DFT results

[r2SCAN+U+rVV10] Ti4Ge7TcF32 [Pm, monoclinic]: crystal density = 3.69 g/cm^3, E_compound − E_competing phases = 67 meV per atom
[r2SCAN meta-GGA] ScReC2 [P63/mmc, hexagonal], (10-11) surface plane: surface formation energy = 2.97 J/m2
[r2SCAN+rVV10] Sr7Ge2Te3 [C2/m], (10-1) surface: surface formation energy = 0.52 J/m2
[r2SCAN meta-GGA] KPd2 [Fd-3m, cubic]: modulus of elasticity in shear = 34 GPa, modulus of elasticity = 89 GPa
[r2SCAN+rVV10] BaAgAsS3 [P21/c, monoclinic]: bulk modulus B0 = 37 GPa
[band alignment in G0W0 (on r2SCAN's bands)] magnesite (magnesium carbonate), (10-14) surface plane: G0W0 ionization potential of the most stable surface = 9.78 eV, one-shot GW electron affinity at the most stable facet = 0.62 eV
[r2SCAN+U] KCr22S36 [P-1, triclinic] (remark: the magnetic order is undecided): maximum magnetic moment on an individual atom = 2.89 Bohr magnetons, μ0M = 0.60 T, absolute DOS spin polarization at EF = 100 %, min(E_non-FM) − EFM = 0.0 meV per magnetic atom
[r2SCAN meta-GGA] MgPdSe [F-43m]: atomic volume = 19.1 Å3/atom
[r2SCAN+rVV10] ScSbO4 [I41md, tetragonal]: modulus of elasticity in shear = 95 GPa, modulus of elasticity = 245 GPa
[evGW0 from r2SCAN] Na2W2O7 (sodium ditungstate) [Cmce, orthorhombic]: minimum direct band gap (evGW0) = 6.75 eV
[r2SCAN meta-GGA] NaSr3SiS3 [I-43m, cubic], (100) surface plane: valence band maximum below the vacuum level = 3.67 eV
[r2SCAN meta-GGA] InGa15N16 [I-43m, cubic]: bulk modulus B0 = 192 GPa
[r2SCAN meta-GGA] CeAl2N3 [Cmc21, orthorhombic]: bulk modulus B0 = 163 GPa
[r2SCAN+rVV10] Mg6Zn4In3Te14 [P-3m1, trigonal]: magnetic moment = 0.00 μB/atom
[r2SCAN+rVV10] Bi2Se2S [R-3m, rhombohedral]: atomic volume = 28.1 Å3/atom
[the study of a defect (r2SCAN, against HSE06's band edges)] MgBeHfS4 [Pnma], Li on Be's site: dopant E_form (mid-gap Fermi level) = 0.29 eV
[r2SCAN meta-GGA] Th2TiO6 [C2/c, monoclinic], (20-1) surface plane: surface formation energy = 1.03 J/m2
[r2SCAN meta-GGA] LaTa3O9 [P63/m]: atomic volume = 17.7 Å3/atom; vs measured: LaTa3O9 (Pnma): volume = 12.11 Å³/atom (diffraction)
[r2SCAN+rVV10] SbSBr (antimony sulfobromide) [Pnma, orthorhombic], (101) surface plane: valence band maximum below the vacuum level = 6.32 eV
[r2SCAN meta-GGA] BaSc3HfGeN3 [Cmcm]: bulk modulus B0 = 69 GPa
[r2SCAN meta-GGA] HfZrO4 (HZO) [P21, monoclinic]: ε∞ (r2SCAN) = 4.87
[r2SCAN+rVV10] CsThAgPo3 [Cmcm, orthorhombic], elements: metals: formation energy of the most stable exchange antisite pair = 2.21 eV
[r2SCAN meta-GGA] Ni7Ge3 [C2/m, monoclinic]: bulk modulus B0 = 185 GPa
[r2SCAN meta-GGA] NbV3Re4 [I4/mmm]: magnetic moment = 0.00 μB/atom